First-principles data

L11 CuPt in R-3m, under biaxial strain of +1.6% in the (10-10) plane / PBEsol / mean atomic volume: 13.7 A^3/atom
La6GdSe8 in Fm-3m / PBEsol / unit-cell parameter a: 11.98 Å / calculated density: 6.261 g/cm³ / mean NN distance: 2.962 Å / min. La–1NN distance: 2.996 Å / longest La–neighbour distance in the first coordination sphere: 2.997 Å
AgPd8 in I4/mmm / GFN1-xTB (tight binding) / mean atomic volume: 16.2 A^3/atom
Sn2Cu4Eu in I4/mcm / PBEsol / density of electronic states g(E) within roughly 0.4 eV on either side of the Fermi level: 1.147 states/eV per atom / near-EF spin polarization: 75.45 % / maximum local spin moment: 6.808 Bohr magnetons
Nb2MgS4 in Imm2, 4 GPa / PBEsol / mean atomic volume: 17.3 A^3/atom
VS (vanadium(II) sulfide) in Cmcm, using the VSe cell parameters / PBEsol / total magnetic moment per atom: 0.00 Bohr magnetons per atom
Al5Ti4Rh in P4/mmm / HISS / bulk elastic modulus: 137 GPa
Sn6Ge7Pb3 in Pm, 2 GPa / r2SCAN / unit-cell parameter a: 7.542 Å / cell length b: 4.337 Å / c: 14.46 Å / calculated density: 6.467 g/cm³ / mean NN distance: 2.613 Å / min. Sn–1NN distance: 2.588 Å
Ni3CuV4 in Fmm2, under biaxial strain of +1.5% in the (001) plane / PBEsol / density of electronic states g(E) within roughly 0.2 eV on either side of the Fermi level: 1.179 states/eV per atom / E_strained − E_unstrained: 5.817 meV/atom / ⟨σ∥⟩ (tension positive): 5.335 GPa
brannerite-type zinc metavanadate / DSH / calculated Eg^dir: 4.435 eV; vs observed: smallest direct gap 2.6 eV (powder, diffuse reflectance)
W3TaSe7Te in P3m1 / r²SCAN+D3(BJ) / unit-cell parameter a: 3.358 Å / c: 26.37 Å / calculated density: 9.110 g/cm³ / mean NN distance: 2.561 Å
CuPbSeF in P4/nmm / PET-MAD-S 1.6 (machine-learned potential) / mean atomic volume: 18.5 A^3/atom